DFT results

formula, space group, functional, result, experiment
MgMnO6Sb, "P-31c, No. 163", r2SCAN+U, Fermi-level density of states 0.48 per eV per atom, -
C14H6BiClN2O4, "P-1, No. 2", r2SCAN+rVV10, average Bader volume of Bi 19.0 Å^3; average Bader volume of C 8.9 Å^3; average Bader volume of O 16.2 Å^3; average Bader volume of N 13.0 Å^3; average Bader volume of H 5.9 Å^3; average Bader volume of Cl 34.7 Å^3, -
FMnO, "C2/m, No. 12", r2SCAN+U, average Bader volume of Mn 8.0 Å^3; average Bader volume of O 13.0 Å^3; average Bader volume of F 12.5 Å^3, -
Br6EuSn2, "R-3m, No. 166", r2SCAN+rVV10, absolute value of the spin moment μS at the Eu site (SOC included) 6.84 μ_B; total spin mag. moment incl. SO coupling 6.95 μB per formula unit, -
Co8HfSc3, "R3m, No. 160", r²SCAN, average Bader volume of Sc 10.5 Å^3; average Bader volume of Hf 14.2 Å^3; average Bader volume of Co 14.7 Å^3, -
In2MnSSe3, "P1, No. 1", r2SCAN+rVV10, electron effective mass for density of states calculations 0.23 m_e; CB effective density of states at 300 K 2.8e+18 per cm³; E(next same-spin CB) − E(lowest CB) 0.77 eV; hole mass 1.3 m_e; mdh* 2.3 m_e; VB effective density of states at 300 K 8.5e+19 per cm³, -
Ta6Fe5Rh, Immm, r²SCAN, unscreened plasma frequency 4.12 eV; rms Fermi velocity ⟨v_F²⟩^(1/2) 3.82 ×10⁵ m/s; ρ·λ 12.0 ×10⁻¹⁶ Ω m²; lowest free-carrier plasma energy 4.04 eV; largest principal value of ωp 4.19 eV; product of resistivity and electron mean free path along the most favourable axis 11.4 ×10⁻¹⁶ Ω m², -
C24H32I6N4Pb, "P-1, No. 2", r2SCAN+rVV10, n(N 2p) per atom summed over filled states 3.5; DOS-weighted average of E − E_VBM over occupied N 2p states -8.97 eV; n(H 1s) per atom summed over filled states 0.6; DOS-weighted average of E − E_VBM over occupied H 1s states -6.85 eV; n(Pb 6s) per atom summed over filled states 2.0; DOS-weighted average of E − E_VBM over occupied Pb 6s states -6.67 eV, -
YMg3Ag2, P63/mmc, r²SCAN, bulk elastic modulus 59 GPa, -
CoP4, "P2_1/c, No. 14", r²SCAN, distance between nearest phosphorus atoms 2.20 angstrom; closest Co–P contact distance 2.27 angstrom, -
AgIn8La2, "P4/mmm, No. 123", r²SCAN, worst-axis ρ0λ 26.2 ×10⁻¹⁶ Ω m², -
Ta7W, "R-3m, No. 166", r²SCAN, interband contribution to ε2 at 3 eV 16; interband contribution to ε2 at 5 eV 15, -
Co2Na5S5, "I4mm, No. 107", r²SCAN, volume per atom 20.7 Å³ per atom, volume = 21.71 Å³/atom (diffraction)
Nb5SbTa6, "Immm, No. 71", r²SCAN, n(Ta 5d) per atom summed over filled states 4.0; barycentre of the filled part of the Ta 5d band referenced to the Fermi energy -1.75 eV; n(Nb 4d) per atom summed over filled states 4.3; barycentre of the filled part of the Nb 4d band referenced to the Fermi energy -1.75 eV; n(Sb 5s) per atom summed over filled states 1.4; barycentre of the filled part of the Sb 5s band referenced to the Fermi energy -10.85 eV, -
EuNaP2S6, "P-1, No. 2", r²SCAN, net magnetization 0.60 μB/atom, -
Br4CuK2Tl, "Cmcm, No. 63", r2SCAN+rVV10, DOS-weighted average of E − E_VBM over occupied Cu 3d states -0.59 eV; n(Br 4p) per atom summed over filled states 5.6; DOS-weighted average of E − E_VBM over occupied Br 4p states -2.74 eV, -